r2SCAN gives K3AgBr2 (space group I4/mmm) a mean atomic volume of 37.7 Å³ per atom.

r2SCAN gives AgAuIn4 (space group P4/mmm) a mean atomic volume of 23.8 Å³ per atom.

optB88-vdW gives TiMoN2 (space group P312) a mean atomic volume of 9.9 Å³ per atom.

GFN1-xTB (tight binding) gives Mo2W2Se3S5 (space group Cm) (remark: doubtful: it relaxed to a cell whose proportions differ from the given one's by over 8%) a highest Gamma-point phonon wavenumber of the calculated cell of 429.6 cm^-1 and an E_mix (ref. MoWSe4 and MoWS4, both P-6m2) of -31.71 meV atom⁻¹.

r2SCAN gives WMoIrPt (space group Pmmm) a lowest ω_opt(Γ) (< 0 if imaginary) of 89.98 cm^-1.

HSE06 gives Lu2Ru3Pt (space group R-3m) a formation enthalpy of -0.63 eV atom⁻¹.

PBEsol gives AgSn4 (space group Ccce) a mean atomic volume of 25.0 Å³ per atom.

r2SCAN predicts that zincblende MgTe (under biaxial strain of +2.4% in the (001) plane, other dimensions fixed) has a theoretical E_gap of 2.82 eV. Experimentally, unstrained MgTe (F-43m) has a band gap of 3.5 eV (quoted in the Experimental column of Table 1).

PET-OMat-S (machine-learned potential) gives ZrRuS (space group F-43m) a lowest ω_opt(Γ) (< 0 if imaginary) of 200.2 cm^-1.

GW (G0W0@r2SCAN) gives KMgBN2 (space group I-4m2) a theoretical minimum vertical band gap of 3.123 eV.

HISS gives Sc2ZnIn (space group Fm-3m) a theoretical E_gap of 0.00 eV.

TM predicts that TiNb2AlC2 (space group P3m1) has a theoretical E_gap of 0.00 eV.

PBEsol predicts that Mg2HfZr7Zn2 (space group I4mm) (+1% uniaxial deformation along [001]) has a lowest ω_opt(Γ) (< 0 if imaginary) of 70.80 cm^-1.

PBEsol gives ZnInPS (space group R3m) a formation enthalpy of -0.45 eV atom⁻¹.

optB88-vdW gives Si2GeSn (space group P3m1) (at 0.5 GPa) a D(E) averaged from about 0.2 eV below to about 0.2 eV above E_F of 0.120 states/eV per atom.

LDA predicts that Zn3CdSSe2Te (space group Cm) (remark: doubtful: it includes the strain energy of another functional's geometry) has an E_mix (ref. Zn4SSe2Te and Cd4SSe2Te, both Cm) of 9.263 meV atom⁻¹.

r2SCAN+D3(BJ) gives BaMgBiF (space group P4/nmm) (remark: without LO-TO splitting) a top zone-centre optical mode of 275 cm^-1.

SevenNet-0 (machine-learned potential) gives CaInAsO (space group P63mc) a lowest ω_opt(Γ) (< 0 if imaginary) of 40.71 cm^-1.

PBEsol predicts that La2AgCu (space group Fm-3m) has a lowest ω_opt(Γ) (< 0 if imaginary) of 66.59 cm^-1.

PET-OMat-S (machine-learned potential) gives LaGaSe2 (space group Pmn21) (remark: without LO-TO splitting) a top zone-centre optical mode of 214 cm^-1.

HSE06 predicts that CuGaSe2 (space group P-4m2) has a unit-cell parameter a of 3.934 angstrom, a lattice constant c of 5.714 angstrom, a D_calc of 5.468 g/cm³ and a nearest-neighbor distance averaged over all atoms of 2.426 angstrom. In the lab, CuGaSe2 (chalcopyrite, I-42d) shows a density of 5.57 g/cm³ (298 K).

TM predicts that Mn2Fe4Al3In3 (space group I4/mmm) (remark: doubtful: it includes the strain energy of another functional's geometry) has a formation enthalpy of 0.04 eV atom⁻¹.

r2SCAN predicts that Ge4Te3Se (space group R3m) (remark: doubtful: it includes the strain energy of another functional's geometry) has an E_mix (ref. GeTe and GeSe, both R3m) of 8.770 meV atom⁻¹.

BLYP gives YZn5 (space group F-43m) a theoretical E_gap of 0.00 eV.